With PBEsol, we obtain for orthorhombic ordered NbAs0.25P0.75 (Pmm2, orthorhombic) a theoretical band gap Eg of 0.0 eV. Calculations on rhombohedral Ca2 Pt1 Se1 (R-3m, rhombohedral) with GW (G₀W₀@r²SCAN) yield a theoretical band gap Eg of 1.6 eV. With rVV10, we obtain for tetragonal Br4 Si1 (I-42m, tetragonal) (P = 1 GPa) a theoretical band gap Eg of 3.4 eV. With r²SCAN0, we obtain for α-GeTe (biaxially strained by -2.4% in the (10-10) plane, cell otherwise fixed) a theoretical band gap Eg of 1.0 eV. Experimentally, unstrained GeTe (R3m) has an optical gap of 0.8 eV (crystalline, approximate absorption edge, probably Burstein-shifted above the true gap). With HSE06, we obtain for trigonal Al2 As1 In4 P5 (P3m1, trigonal) a theoretical band gap Eg of 1.5 eV. Calculations on tetragonal Al6 As5 P1 (P-4m2, tetragonal) with M06-2X yield a theoretical band gap Eg of 4.0 eV. Calculations on cubic Ag3 Pt1 (Pm-3m, cubic) (P = 8 GPa) with r²SCAN yield a theoretical band gap Eg of 0.0 eV. Calculations on wolframite-type ScNbO4 (P2/c, monoclinic) (biaxially strained by +3% in the (001) plane, cell otherwise fixed) with r²SCAN0 yield a theoretical band gap Eg of 6.1 eV. Experiment gives unstrained ScNbO4 (monoclinic wolframite-type, P2/c) a band gap of 4.8 eV (powder, UV-vis diffuse reflectance).